DFT results

formula & space group & system & method & result & expt. \\
\hline
RuNb$_2$P$_3$ & #155 & - & r²SCAN & volume 15.2 Å^3/atom & - \\
CrO$_5$S & #2 & transition: Curie & r2SCAN linear response & paramagnetic Curie temperature θ$_p$ from linear-response theory 393 K & - \\
AuNiY$_2$ & #38 & spin polarisation off & r²SCAN & mass per unit volume 8.15 g/cc; atomization energy per atom 4.72 eV atom⁻¹; total density of states (TDOS) at E$_F$ 0.594 per eV per atom & - \\
PdCu$_2$Cl$_4$ & #14 & - & r2SCAN+rVV10 & total magnetic moment per atom 0.00 μB/atom & - \\
Mg$_3$Y$_5$H$_6$ & #99 & - & r²SCAN & volume 17.1 Å^3/atom & - \\
2H-MnBaO$_3$ & #194 & - & HSE & site magnetic moment (max.) 2.54 μ_B; saturation magnetisation μ_0M_s 0.00 T; energy by which FM order is favored over the best competing order -122 meV per magnetic atom & ordered moment 1.31 μB (for Mn, 1.7 K, neutron powder diffraction) \\
PbI2 & P31c & - & GGA-PBE & E$_{form}$ -0.64 eV atom⁻¹ & PbI2 (CdI2 type, P-3m1): formation enthalpy -175 kJ/mol \\
KCuHfC$_3$N$_6$ & #173 & - & r2SCANh & calculated direct band gap 2.90 eV; calculated band gap with SOC 2.79 eV; mass per unit volume 3.97 g/cc; ΔE vs. competing phases 48 meV atom⁻¹ & - \\
C15 Rh$_2$La & - & element: H & r²SCAN & avg. E$_{bind}$ of H inserted into the host 0.23 eV & - \\
SnMn$_4$Te$_5$ & #139 & - & r2SCAN+rVV10 & site magnetic moment (max.) 4.16 μ_B; saturation magnetisation μ_0M_s 0.00 T; unsigned degree of spin polarisation at E$_F$ 0.0 %; energy by which FM order is favored over the best competing order -344 meV per magnetic atom & - \\
Li$_2$CO$_3$ & #5 & - & HSE & calculated direct band gap 7.23 eV & Li2CO3 (C2/c): optical gap 7.5 eV (roughly, between 7.1 and 7.6 eV by the onset's assumed shape, at 295 K, by reflection electron energy loss spectroscopy) \\
rock-salt HgSe & Fm-3m & - & GGA-PBE & E$_{form}$ -0.06 eV atom⁻¹ & HgSe (F-43m): formation enthalpy -59.5 kJ/mol (298 K) \\
OsCs$_2$O$_4$ & #189 & - & r²SCAN & volume 20.2 Å^3/atom & - \\
Na$_2$C$_2$ & #136 & - & r²SCAN & calculated VBM–CBM gap 4.38 eV & - \\
LaCN$_2$I & #11 & - & r2SCAN+rVV10 & E$_{form}$ -1.13 eV atom⁻¹ & - \\
Zr$_5$Sb$_4$ & #193 & - & GGA-PBEsol & E$_{form}$ -0.77 eV atom⁻¹ & - \\